formula, space group, theory, result, observed
BPS3, P2_13, r2SCAN+rVV10, ρ_calc 1.73 g/cm³; cohesion energy 4.13 eV/atom, -
cesium hexachlorouranate(IV), P-3m1, r2SCAN+rVV10, ρ_calc 4.16 g/cm³; decomposition energy ΔE_d (compound minus competing phases) -88 meV atom⁻¹; cohesion energy 4.09 eV/atom, density 4.04 g/cm³ (x-rays)
rutile iron dioxide, -, r2SCAN meta-GGA, ρ_calc 4.94 g/cm³; cohesion energy 4.87 eV/atom, -
Zr6HgCd, P4/mmm, r2SCAN+rVV10, decomposition energy ΔE_d (compound minus competing phases) 50 meV atom⁻¹; density of states at the Fermi level 0.95 per eV per atom, -
TiAg, P4/mmm, r2SCAN meta-GGA, ΔE_f -0.01 eV/atom, "TiAg (P4/nmm): formation enthalpy -3.199 kJ/mol (powder, direct synthesis calorimetry)"
ZrCrSi, P4/nmm, DFT (PBE), ΔE_f -0.60 eV/atom, -
Cs2ZnSnTe4, I-42m, r2SCAN meta-GGA, ρ_calc 5.09 g/cm³; decomposition energy ΔE_d (compound minus competing phases) 10 meV atom⁻¹; cohesion energy 2.69 eV/atom, -
PrHCl2, P6_3/mmc, optB86b-vdW, V/N 21.8 A^3/atom, -
FeO, P42/mmc, r2SCAN+U, computed direct gap E_g^dir 1.42 eV, -
TlMnTe2, I-4m2, r2SCAN meta-GGA, V/N 32.3 A^3/atom, -
K2NaCrO4, I-4, r2SCAN+U, ΔE_f -1.97 eV/atom, -
Tl3BaCl5, I4/mmm, an optimally tuned hybrid (PBE-based), optimally tuned short-range exact-exchange fraction 41.9 %; spread of the Wannier function used for tuning 1.66 Å², -